r²SCAN run on simple cubic Bi (Pm-3m, no. 221) finished: volume = 34 Å³/atom; vs experimental value: Bi (R-3m): volume 35.07 Å³/atom (78 K, diffraction)
r²SCAN run on cubic perovskite PbSnO3 (Pm-3m) finished: volume = 14 Å³/atom; vs experimental value: PbSnO3 (Fd-3m): volume 15.39 Å³/atom (diffraction)